{"compound": "YZr2N3", "space_group": "I4/mmm", "system": "-0.5% biaxial strain in the (001) plane", "method": "SevenNet-0 (machine-learned potential)", "remark": "without LO-TO splitting", "highest Γ-point phonon frequency [cm^-1]": 458}
{"compound": "Sc2NiAl", "space_group": "P4/mmm", "system": "on the lattice of Sc2NiIn", "method": "DFT-r2SCAN", "remark": "without LO-TO splitting", "highest Γ-point phonon frequency [cm^-1]": 241}
{"compound": "RbScSe2", "space_group": "R-3m", "method": "DFT-PBEsol", "remark": "without LO-TO splitting", "highest Γ-point phonon frequency [cm^-1]": 271}
{"compound": "Ga4AlP4Sb", "space_group": "Imm2", "system": "-3% biaxial strain in the (001) plane, other dimensions held", "method": "MACE-MPA-0 (machine-learned potential)", "remark": "without LO-TO splitting", "highest Γ-point phonon frequency [cm^-1]": 453}
{"compound": "KN3", "space_group": "R-3m", "method": "SG4", "remark": "without LO-TO splitting", "highest Γ-point phonon frequency [cm^-1]": 2213, "experiment": "KN3 (I4/mcm): highest zone-centre phonon 2030 cm⁻¹ (powder, IR spectroscopy)"}
{"compound": "Cs2LaBiS4", "space_group": "P2/m", "method": "PET-OMat-S (machine-learned potential)", "remark": "without LO-TO splitting", "highest Γ-point phonon frequency [cm^-1]": 246}
{"compound": "TiPtNiZn", "space_group": "I-4m2", "method": "MACE-MPA-0 (machine-learned potential)", "remark": "without LO-TO splitting", "highest Γ-point phonon frequency [cm^-1]": 237}
{"compound": "Mg3BN3", "space_group": "P4/mmm", "system": "+3% biaxial strain in the (001) plane, other dimensions held", "method": "DFT-PBEsol", "remark": "without LO-TO splitting", "highest Γ-point phonon frequency [cm^-1]": 1711}